GaIn$_3$N$_4$ [#6], +2.4% shear strain between [010] and [100]; CHGNet 0.3.0 (machine-learned potential); lowest optical phonon at the zone centre (negative if imaginary): 68.88 cm⁻¹
rutile HfO$_2$, +2% uniaxial strain along [110]; LDA; calculated smallest direct gap: 3.710 eV [observed: unstrained HfO2 (monoclinic, P21/c): smallest direct gap 5.61 eV (powder, 300 K, diffuse reflectance)]
GaTlSb$_2$ [#123]; r2SCAN+rVV10 (remark: doubtful); mean Fermi velocity: 9.259 10⁵ m/s
ZnCdSSe [#25]; PBE; lattice constant a: 4.075 Å; lattice constant b: 4.123 Å; lattice constant c: 5.885 Å; density: 4.850 g/cm³; mean distance to the nearest neighbour: 2.463 Å
Ti$_3$TaSi$_4$ [#47]; r²SCAN; density of states within about 0.2 eV of the Fermi level: 0.514 states/eV per atom
ScSn2BiO6 [P4/mmm], on the lattice of ScPb2BiO6; PBEsol; mean distance to the nearest neighbour: 2.190 Å; mean distance from the Sn site to its 12 nearest neighbours: 2.938 Å
CdSeO$_3$ [#62]; GLLB-SC; calculated band gap: 5.3 eV
wurtzite BAs [P63mc]; PBE; mean electron effective mass: 0.32 electron masses
Pb2AlTaO6 [P4/mmm]; PBEsol; volume: 12 Å³ per atom
InBAsSb [#160]; PBE+D3(BJ); formation energy: 0.3 eV per atom
TiIn$_2$MnO$_6$ [#187]; LDA; volume: 11 Å³ per atom
Li2TaNbO6 [Fm-3m]; PBEsol; lowest optical phonon at the zone centre (negative if imaginary): -226.2 cm⁻¹
wurtzite ZnO [#186], +2% uniaxial strain along [11-20], other dimensions held; PET-MAD-S 1.6 (machine-learned potential); lowest optical phonon at the zone centre (negative if imaginary): 93.92 cm⁻¹
WTa$_3$S$_8$ [#65]; PBEsol; volume: 19 Å³ per atom
GaInPSb [#25], -1% biaxial strain in the (001) plane; LDA; energy relative to the unstrained cell: 1.552 meV/atom; mean in-plane stress, positive in tension: -0.959 GPa
2H-AlN, +0.8% biaxial strain in the (11-20) plane; PBE0@PBE; calculated band gap: 6.1 eV [observed: unstrained AlN (adamantine, P63mc): band gap 6.2 eV (300 K)]
Ba2ZrTiO6 [Pmm2]; PBE (remark: doubtful); hole mass (harmonic mean over directions): 1.361 m_e
CaBSiN [#129]; optB88-vdW; formation energy: -0.8 eV per atom
InZr$_2$S$_3$ [#164], at 0.5 GPa; MACE-MPA-0 (machine-learned potential); volume: 21 Å³ per atom
Al$_2$AsSb [#156], +2% uniaxial strain along [0001], other dimensions held; r²SCAN; hole mass (harmonic mean over directions): 0.237 m_e
CrMoSi$_2$ [#4], -1.6% biaxial strain in the (100) plane; r²SCAN; lattice constant a: 4.773 Å; lattice constant b: 4.658 Å; lattice constant c: 4.646 Å; density: 6.563 g/cm³; mean distance to the nearest neighbour: 2.350 Å; shortest distance from Cr to its first shell of neighbours: 2.305 Å
HgPbS$_2$ [#156]; PBE+U; volume: 31 Å³ per atom
InAlO3 [R3m]; RPBE (remark: doubtful: it includes the strain energy of another functional's geometry); formation energy: -1.7 eV per atom
β-MnO2 [P42/mnm], +1% uniaxial strain along [001]; PBEsol; density of states within about 0.2 eV of the Fermi level: 0.237 states/eV per atom; largest spin moment on one atom: 2.443 μB; energy relative to the unstrained cell: 0.911 meV/atom; uniaxial stress, positive in tension: 3.590 GPa [observed: unstrained MnO2 (P42/mnm): ordered moment 2.34 μB (for Mn)]
Nb$_4$ZrC$_2$N$_3$ [#160]; WC; density of states within about 0.2 eV of the Fermi level: 0.404 states/eV per atom
rhombohedral CsGeBr$_3$; PBEsol; volume: 33 Å³ per atom
B$_2$PSb [#156]; PBE; formation energy: 0.2 eV per atom
Ga$_5$As$_4$Sb [#8], +3% uniaxial strain along [010]; PBEsol; uniaxial stress, positive in tension: 2.848 GPa
Mg$_3$HgS$_4$ [#6], at 4.5 GPa; GLLB-SC; calculated smallest direct gap: 3.482 eV
RbGeBrI$_2$ [#8], +1.2% uniaxial strain along [001]; PBE; hole mass (harmonic mean over directions): 0.344 m_e; energy relative to the unstrained cell: 0.209 meV/atom; uniaxial stress, positive in tension: 0.123 GPa
TaSiC2 [P3m1]; PBEsol; resistivity times mean free path, ρλ (mean over directions): 13.46 10⁻¹⁶ Ω m²; resistivity times mean free path, ρλ (in the basal plane): 14.59 10⁻¹⁶ Ω m²; resistivity times mean free path, ρλ (along c): 11.65 10⁻¹⁶ Ω m²; Poisson's ratio (Hill average): 0.292; longitudinal speed of sound in a polycrystal: 6.560 km/s; transverse speed of sound in a polycrystal: 3.553 km/s
ZnTe [#160]; mBJ; mean electron effective mass: 0.16 electron masses [observed: ZnTe (phase not stated): electron mass 0.124 m_e (1.5 K, polaron mass)]